First-principles data

We ran PBEsol on a (100)-cut slab of RuNi (about 8 Å thick ({111} on the underlying cubic axes), with Rh for the outermost Ni) and found that its calculated band gap is 0.00 eV.
We ran r2SCAN+rVV10 on a two-dimensional structure of AlCl₃ (No. 12) (1 layer) and found that its calculated band gap is 6.26 eV.
We ran HSE06@PBE on the (110) surface of antifluorite Na₂Se (No. 225) (14.5 Å film) and found that its calculated band gap is 2.78 eV.
When PbSnS₂ (No. 26) is calculated with PBE, the calculated band gap is 0.96 eV. Experimentally, PbSnS2 (Pnma) has an optical gap of 1.05 eV.
When the (100) surface of KZnBi (No. 129) (7.1 Å film) is calculated with rSCAN, the calculated band gap is 0.00 eV.
When Al₂InB₃N₆ (No. 157) is calculated with GW (G0W0@PBE), the calculated band gap is 4.40 eV.
When the (112̄0) surface of ordered AlP₀.₅As₀.₅ (No. 160) (11.8 Å film) is calculated with PBEsol, the calculated band gap is 0.99 eV.
We ran PBEsol on the (100) surface of ordered Sn₀.₅Ge₀.₅O₂ (No. 113) (4.6 Å film) and found that its calculated band gap is 2.54 eV.
When the (112̄0) surface of ordered Cd₀.₅Hg₀.₅Se (No. 156) (6.6 Å film) is calculated with HSE06, the calculated band gap is 2.11 eV.
We ran PBE0@PBE on a two-dimensional structure of ZnSnS₂ (No. 160) (1 layer) and found that its calculated band gap is 3.10 eV.
When a two-dimensional structure of ordered W₀.₅Mo₀.₅Se₂ (No. 51) (2 layers) is calculated with LDA, the calculated band gap is 1.08 eV. Experiment gives W0.5Mo0.5Se2 (monolayer, P63/mmc) an optical gap of 1.57 eV (monolayer, 300 K, photoluminescence).
When a two-dimensional structure of NbWSe₄ (No. 12) (2 layers) is calculated with LDA, the calculated band gap is 0.00 eV.
When a two-dimensional structure of α-GeS (2 layers) is calculated with HSE03, the calculated band gap is 1.93 eV. Experiment gives GeS (Pnma) a band gap of 1.6 eV (nanostructure, 60 layers, absorption edge).
We ran r2SCAN on tetragonal LaOCl (P4/nmm) and found that its calculated band gap is 4.61 eV.
When the (112̄0) surface of ordered Ga₀.₅Al₀.₅N (No. 156) (4.7 Å film) is calculated with HSE06@PBE, the calculated band gap is 2.82 eV.
When diamond cubic Si (Fd-3m) is calculated with r2SCAN, the calculated band gap is 0.78 eV. Measurements on it find a band gap of 1.12 eV (diamond cubic, 300 K, absorptance spectroscopy with Tauc analysis).